## Ca3Mg4Sc(110) surface (P4/mmm, tetragonal), 5.3 Å thin film
MS-B86bl results
calculated band gap: 0.00 eV

## RuIn3(100) surface (Pnma, orthorhombic), 10.9 Å thin film
r²SCAN results
calculated band gap: 0.00 eV

## Ag2Cu3Al8(110) surface (Cmmm, orthorhombic), 13.7 Å thin film
r²SCAN results
calculated band gap: 0.00 eV

## SnGe2(001) surface (Imma, orthorhombic), H-capped slab of thickness 12.0 Å
HSEsol results
calculated band gap: 0.67 eV

## CaNi3Ag2 (Cmmm, orthorhombic)
GGA-PBEsol results
calculated band gap: 0.00 eV

## Na2HgF4(010) surface (C2/m, monoclinic), 5.1 Å thin film
HSE results
calculated band gap: 3.35 eV

## HfNb2C3(10-10) surface (P-3m1, trigonal), 8.3 Å thin film
r2SCAN+SOC results
calculated band gap: 0.00 eV

## Rh3Al(100) surface (I4/mmm, tetragonal), 7.6 Å thin film
HSE results
calculated band gap: 0.00 eV

## Ti3O4 (Fmmm, orthorhombic)
PBEsol+DMFT results
calculated band gap: 0.00 eV

## CuAsTe3 (Cmc21), (100) surface, 8.5 Å film
optPBE-vdW results
calculated band gap: 0.31 eV

## AuSbS2 (P-1, triclinic)
r²SCAN results
calculated band gap: 1.29 eV

## PdCuSn(001) surface (I4/mmm, tetragonal), 13.5 Å thin film
r2SCAN+SOC results
calculated band gap: 0.00 eV

## Ir4Al3Sn3 (P2/m, monoclinic)
OFR2 results
calculated band gap: 0.00 eV

## SrHOI(11-20) surface (P63mc, hexagonal), 6.3 Å thin film
GGA-PBEsol results
calculated band gap: 3.86 eV

## SrCaTi2O6(100) surface (I-42m, tetragonal), 8.1 Å thin film
BEEF-vdW results
calculated band gap: 2.45 eV

## La8AgCu2(110) surface (C2/m, monoclinic), 14.8 Å thin film
HSE results
calculated band gap: 0.00 eV

## Mg3Pr (Fm-3m, cubic)
mBEEF results
calculated band gap: 0.00 eV

## WMoSe2Te2 (Cm, monoclinic)
optB88-vdW results
calculated band gap: 0.88 eV

## Sc3Ru3Ge2Si(10-10) surface (P-62m, hexagonal), 12.0 Å thin film
HSE results
calculated band gap: 0.00 eV

## BaC2(010) surface (C2/c, monoclinic), 9.4 Å thin film
mBEEF results
calculated band gap: 2.56 eV

## CaF2(311) surface (Fm-3m, cubic), 6.5 Å thin film
HSE results
calculated band gap: 8.09 eV
experiment: bulk CaF2 (Fm-3m): band gap = 12.0 eV (298 K)

## MnGa2O4 (C2/m), (110) surface, 11.5 Å film
GGA-PBEsol results
remark: not the ground state
calculated band gap: 0.00 eV

## Nb2Co2GaSb (I-42d, tetragonal)
HSE results
calculated band gap: 1.26 eV

## Ba2ThCu2S5(010) surface (C2/m, monoclinic), 8.1 Å thin film
HSE results
calculated band gap: 2.17 eV
experiment: bulk Ba2ThCu2S5 (C2/m): band gap = 1.86 eV (single crystal, single-crystal optical measurement)